[PET-OMat-S (machine-learned potential)] TaPd3 (Pmmn): E_form = -0.50 eV per atom; vs expt.: TaPd3 (I4/mmm): formation enthalpy = -144.4 kJ/mol (direct synthesis calorimetry at 1473 K)
[HSE06 hybrid DFT] lead scandium bismuth oxide Pb₂ScBiO₆ (Fm3̄m, No. 225): E_form = -1.59 eV per atom
[OFR2] vanadium chromium silicide V₂CrSi₆ (C222, No. 21) (remark: doubtful: it includes the strain energy of another functional's geometry): E_form = -0.38 eV per atom
[HSE06 hybrid DFT] tin selenide Sn₆Se₅ (C2/m, No. 12) (remark: doubtful: it includes the strain energy of another functional's geometry): E_form = -0.25 eV per atom
[r2SCAN-L] intermetallic ZrTaPt₈ (Cmmm, No. 65) (remark: doubtful: it includes the strain energy of another functional's geometry): E_form = -0.35 eV per atom
[MACE-MPA-0 (machine-learned potential)] LaRuGeSi (P2₁/m, No. 11): E_form = -0.84 eV per atom
[r2SCAN meta-GGA] strontium ruthenium manganese oxide Sr₂RuMnO₆ (P4/mcc, No. 124): E_form = -2.35 eV per atom
[r2SCAN meta-GGA] MgBeZn2S4 (I-42m): E_form = -1.19 eV per atom
[GGA-PBEsol] Fe2Pt3Ni2 (Cm): E_form = -0.09 eV per atom
[PBEsol+D3(BJ)-ATM] intermetallic UPd₂Al₃ (P6/mmm, No. 191) (remark: not the ground state): E_form = -0.47 eV per atom
[HSE06 hybrid DFT] hafnium titanium niobium germanide HfTiNbGe (P4mm, No. 99): E_form = -0.37 eV per atom
[r2SCAN meta-GGA] Ag4Sn (C2/m): E_form = 0.02 eV per atom
[GGA-PBEsol] intermetallic Ir₆InAl (P4/mmm, No. 123): E_form = -0.08 eV per atom
[r2SCAN+SOC] ZrTaTi6 (Amm2): E_form = 0.06 eV per atom
[GGA-PBEsol] titanium cobalt palladium germanide Ti₃CoPd₂Ge₃ (Amm2, No. 38): E_form = -0.71 eV per atom
[HSE06 hybrid DFT] hafnium nickel phosphide Hf₄NiP (P4/mcc, No. 124): E_form = -0.66 eV per atom
[r2SCAN meta-GGA] calcium nickel manganese oxide Ca₃NiMnO₆ (R3̄c, No. 167) (remark: not the ground state): E_form = -2.62 eV per atom
[GGA-PBEsol] intermetallic PuMg₂ (Fd3̄m, No. 227) (remark: doubtful): E_form = 0.08 eV per atom
[HSE06 hybrid DFT] Ba4Sn2Sb5 (P2/m) (remark: doubtful: it includes the strain energy of another functional's geometry): E_form = -0.79 eV per atom
[HSE06 hybrid DFT] scandium zirconium niobium carbide ScZr₂NbC₄ (P1̄, No. 2) (remark: doubtful: it includes the strain energy of another functional's geometry): E_form = -0.86 eV per atom
[PET-MAD-S 1.6 (machine-learned potential)] RbKPb2P2 (P3m1): E_form = -0.42 eV per atom
[r2SCAN meta-GGA] La₂CuIrAs₂O₂ (P4̄m2, No. 115): E_form = -2.00 eV per atom
[HSE06 hybrid DFT] calcium lanthanum oxide CaLa₂O₄ (Fd3̄m, No. 227): E_form = -3.24 eV per atom
[optB88-vdW] intermetallic Zr₄PdNi (I422, No. 97): E_form = -0.42 eV per atom
[optB88-vdW] tin bismuth niobium oxide Sn₂BiNbO₆ (R3, No. 146) (remark: doubtful: it includes the strain energy of another functional's geometry): E_form = -1.84 eV per atom
[BLYP] PbLaBiZrO₆ (R3, No. 146): E_form = -2.46 eV per atom
[OFR2] intermetallic Mn₅Pt (P6̄2m, No. 189): E_form = 0.00 eV per atom
[r2SCAN meta-GGA] SrHfSe3 (Amm2): E_form = -1.69 eV per atom
[WC] strontium lanthanum gallium oxide SrLaGaO₄ (I4mm, No. 107): E_form = -2.91 eV per atom
[GGA-PBEsol] La₂Zn₆SiGe (Amm2, No. 38): E_form = -0.49 eV per atom
[HSE06 hybrid DFT] magnesium iridium indium germanide Mg₂Ir₄InGe₃ (P4̄m2, No. 115): E_form = -0.39 eV per atom
[DFT-LDA] intermetallic RuNi₂Ga (P4/mmm, No. 123): E_form = -0.13 eV per atom